* tetragonal Nb5VIn2 (I4/mmm, No. 139): r2SCAN+SOC volume 18 Å³/atom
* Ba3Zn2P4 (C2/m): GGA-PBEsol volume 25 Å³/atom
* tetragonal TaNbCu3Al3 (P4mm, No. 99), (001) plane strained biaxially by +1.5%: GGA-PBEsol volume 15 Å³/atom
* GeSeS (P2/m): rVV10 volume 22 Å³/atom
* monoclinic ordered Zn0.5Hg0.5Se (Cm, No. 8), -1% axial strain in the [001] direction: r²SCAN volume 26 Å³/atom
* rhombohedral In7P5As2 (R3m, No. 160): PET-OMat-S (machine-learned potential) volume 27 Å³/atom
* ThTeF2 (Pmmn), -1.6% uniaxial strain along [001]: HSE volume 19 Å³/atom
* BaPtGaSn2 (Imm2): r²SCAN volume 26 Å³/atom
* hexagonal Zr3Ir2PdAl3 (P-62m, No. 189): GGA-PBEsol volume 17 Å³/atom
* hexagonal HfNbCN (P-6m2, No. 187): GGA-PBEsol volume 11 Å³/atom
* orthorhombic MgZn3S3Te (Amm2, No. 38): rMS-RPBEl volume 23 Å³/atom
* SrCa2LaIr (P4/mmm): HISS volume 38 Å³/atom
* tetragonal ordered Cd0.2Hg0.8Se (I-4, No. 82): N12 volume 29 Å³/atom
* orthorhombic NiSi (Pmmn, No. 59): DFT-LDA volume 11 Å³/atom; vs observed: NiSi (Pnma): volume = 12.09 Å³/atom (diffraction)
* L12 NbIr3: DFT-LDA volume 14 Å³/atom; vs observed: volume = 14.72 Å³/atom (diffraction)
* trigonal KRhTe2 (P-3m1, No. 164): AM05 volume 28 Å³/atom
* monoclinic LuPd2Au (C2/m, No. 12): GGA-PBEsol volume 17 Å³/atom
* beta-Nb2N: MS-PBEl volume 13 Å³/atom
* orthorhombic Y2S3 (Fddd, No. 70): HSE volume 26 Å³/atom; vs observed: Y2S3 (P21/m): volume = 23.57 Å³/atom (293 K, diffraction)
* hexagonal SrPt3Ga2 (P6/mmm, No. 191): rev-vdW-DF2 volume 19 Å³/atom
* tetragonal CsRb2KS2 (P-4m2, No. 115): GGA-PBEsol volume 38 Å³/atom
* tetragonal TiCo3Ga4 (P4/mmm, No. 123): GGA-PBEsol volume 12 Å³/atom
* rhombohedral Ga3AlPAs3 (R3m, No. 160), 2 GPa: HSE volume 22 Å³/atom
* tetragonal RuAl2 (I4/mmm, No. 139): N12 volume 14 Å³/atom
* hcp Pd (P63/mmc, No. 194): DFT-LDA volume 14 Å³/atom; vs observed: Pd (Fm-3m): volume = 14.75 Å³/atom (diffraction)
* LiCo6P4 (P-6m2): r²SCAN volume 11 Å³/atom
* monoclinic PtAl6 (C2/m, No. 12): DFT-LDA volume 15 Å³/atom
* tetragonal B5N4As (I-4m2, No. 119): SevenNet-l3i5 (machine-learned potential) (remark: doubtful: it relaxed to a cell whose proportions differ from the given one's by over 8%) volume 7 Å³/atom
* cubic HgPt3Al8 (Pm-3m, No. 221): rev-vdW-DF2 volume 18 Å³/atom
* rhombohedral SrY2P (R-3m, No. 166): N12 volume 32 Å³/atom
* tetragonal AgIn3As2S2 (P-4m2, No. 115), 3 GPa: r²SCAN volume 25 Å³/atom
* D019 Mg3Y (P63/mmc): SCAN+rVV10 volume 25 Å³/atom